monoclinic Ba1 I1 P1 in Cc, #9
functional: DFT-PBE
bulk modulus: 26 GPa

Sr2ZrHfO6 in Amm2, started as Cm
functional: DFT-r2SCAN
remark: doubtful: it includes the strain energy of another functional's geometry
formation energy: -3.65 eV per atom

monoclinic calcium bromide chloride in P2/m, #10, under biaxial strain of +2.4% in the (001) plane
functional: DFT-PBEsol
electron effective mass: 0.57 electron masses

high-temperature clinoenstatite (MgSiO3) in C2/c, +0.5% biaxial strain in the (010) plane
functional: vdW-DF-cx
calculated smallest direct gap: 4.664 eV
experiment: unstrained MgSiO3 (enstatite, Pbca): band gap 8.8 eV (300 K, normal-incidence specular reflectance)

trigonal Ag1 Sn1 in P3m1, #156
functional: PET-OMAD-S (machine-learned potential)
volume: 21.4 Å³ per atom

rhombohedral Co1 Cu1 Ni2 in R3m, #160, uniaxial [112̄0] strain of +2.4%, laterally clamped
functional: DFT-PBE
magnetic moment: 0.69 μB per atom

hexagonal Si1 Sn1 in P6₃mc, #186, under biaxial strain of -0.5% in the (0001) plane
functional: DFT-PBE
lattice constant a: 4.255 Å
lattice constant c: 7.054 Å
density: 4.409 g/cm³
mean distance to the nearest neighbour: 2.614 Å
shortest distance from Si to its first shell of neighbours: 2.614 Å
longest distance from Si to its first shell of neighbours: 2.634 Å

monoclinic Ag3 Cu9 Sn4 in Pm, #6, +3% strain applied along the [001] axis
functional: RPBE
uniaxial stress, positive in tension: 1.731 GPa

BaCrO2 in P4/mmm
functional: PBE+U
magnetic moment: 0.00 μB per atom

orthorhombic C1 N4 Ta2 W3 in Amm2, #38, +1% strain applied along the [001] axis
functional: DFT-r2SCAN
density of states within about 0.2 eV of the Fermi level: 0.325 states/eV per atom

monoclinic Mo3 Se2 Te6 W1 in Pm, #6, under biaxial strain of +1% in the (001) plane
functional: rev-vdW-DF2
lattice constant a: 6.075 Å
lattice constant b: 3.512 Å
lattice constant c: 13.82 Å
density: 7.858 g/cm³
mean distance to the nearest neighbour: 2.645 Å
shortest distance from Se to its first shell of neighbours: 2.548 Å

La3TiAl2O9 in P4/mmm
functional: DFT-PBEsol
density of states within about 0.4 eV of the Fermi level: 0.192 states/eV per atom
spin polarisation near the Fermi level: 30.14 %
largest spin moment on one atom: 0.490 μB

orthorhombic Co1 Si4 Ti1 in Amm2, #38
functional: DFT (LDA)
density: 4.848 g/cm³
mean distance to the nearest neighbour: 2.410 Å
lattice constant a: 3.569 Å
lattice constant b: 3.439 Å
lattice constant c: 12.23 Å
mean distance from the Co site to its 10 nearest neighbours: 2.483 Å

trigonal Hg1 Mg1 Se2 in P3m1, #156
functional: GW (G0W0 from LDA)
calculated band gap: 0.60 eV

tetragonal Hf1 N2 W2 Zr1 in P4mm, #99
functional: SevenNet-0 (machine-learned potential)
remark: doubtful: it relaxed to a cell whose proportions differ from the given one's by over 8%
elastic constant C44: 48.56 GPa
Poisson's ratio (Hill average): 0.314
longitudinal speed of sound in a polycrystal: 3.825 km/s
transverse speed of sound in a polycrystal: 1.993 km/s
elastic Debye temperature: 275.9 K

monoclinic Al3 N4 Sc1 in Cm, #8, under biaxial strain of -1% in the (100) plane
functional: vdW-DF2
hole mass (harmonic mean over directions): 3.247 m_e

rhombohedral Al1 As1 In1 Sb1 in R3m, #160, uniaxial [0001] strain of -1.5%, laterally clamped
functional: DFT-PBE
lowest optical phonon at the zone centre (negative if imaginary): 43.48 cm⁻¹

rhombohedral Co8 Nb3 Ta1 in R3m, #160, under biaxial strain of +1.5% in the (0001) plane
functional: DFT-PBEsol
lattice constant a: 4.769 Å
lattice constant c: 22.79 Å
density: 10.34 g/cm³
mean distance to the nearest neighbour: 2.471 Å
shortest distance from Nb to its first shell of neighbours: 2.711 Å
longest distance from Nb to its first shell of neighbours: 2.933 Å

Pd1 Pt1 S2 Se2, 2D sheet
functional: DFT-PBEsol
electron affinity: 4.09 eV

cubic C4 Sn3 Zr1 in P4̄3m, #215, uniaxial [001] strain of +1.5%, laterally clamped
functional: RPBE
remark: doubtful: it includes the strain energy of another functional's geometry
energy relative to the unstrained cell: -7.057 meV/atom

trigonal C4 Si3 W1 in P3m1, #156, under biaxial strain of +0.75% in the (0001) plane
functional: SevenNet-0 (machine-learned potential)
energy relative to the unstrained cell: 1.286 meV/atom
mean in-plane stress, positive in tension: 2.446 GPa

TaPt3S6Se2 in P2/m
functional: PBE+D3(BJ)
remark: doubtful: the average over energy may be far from the value at the Fermi level itself, and can even change the other way
density of states within about 0.4 eV of the Fermi level: 0.331 states/eV per atom

Mg2ZnO3 in Immm, +1% biaxial strain in the (010) plane
functional: DFT-PBE
energy relative to the unstrained cell: 1.433 meV/atom
mean in-plane stress, positive in tension: 2.501 GPa

rhombohedral potassium niobate, under biaxial strain of -1% in the (0001) plane
functional: DFT-PBE
volume: 13.2 Å³ per atom
experiment: unstrained KNbO3 (P4mm): volume 12.98 Å³/atom (diffraction)

cubic In1 Ir1 in Pm3̄m, #221, under biaxial strain of +1% in the (001) plane
functional: DFT-PBE
density: 14.79 g/cm³
mean distance to the nearest neighbour: 2.819 Å
shortest distance from Ir to its first shell of neighbours: 2.819 Å
longest distance from Ir to its first shell of neighbours: 2.819 Å
strain normal to the (001) plane: -2.126 %

rhombohedral Br3 Cl3 Cs1 Pt1 Rb1 in R3m, #160
functional: DFT-PBE
formation energy: -1.22 eV per atom

Sr2TiSnO6 in P4/mmm, at 4 GPa
functional: PBE+U
remark: doubtful
hole mass (harmonic mean over directions): 1.066 m_e

rhombohedral silver tantalate in R3̄c, #167
functional: DFT-r2SCAN
volume: 12.1 Å³ per atom
experiment: AgTaO3 (R3c): volume 12.10 Å³/atom (diffraction)

rhombohedral Fe1 Pt1 in R3̄m, #166, +4.5% [0001]/[11̄00] shear strain
functional: MEAM (force field)
energy relative to the unstrained cell: 4.921 meV/atom
shear stress: 2.511 GPa

Zr2P2ClBr, sheet, +2% biaxial strain in its plane
functional: DFT-PBEsol
hole mass (harmonic mean over directions): 0.606 m_e
energy relative to the unstrained cell: 2.551 meV/atom
mean in-plane stress, positive in tension: 1.269 N/m

monoclinic P4 S5 Se1 in Cm, #8
functional: PBE+D3(BJ)
remark: doubtful
lowest optical phonon at the zone centre (negative if imaginary): 42.23 cm⁻¹

B20 rhodium silicide
functional: DFT-r2SCAN
longitudinal speed of sound in a polycrystal: 6.631 km/s
transverse speed of sound in a polycrystal: 3.357 km/s
elastic Debye temperature: 478.5 K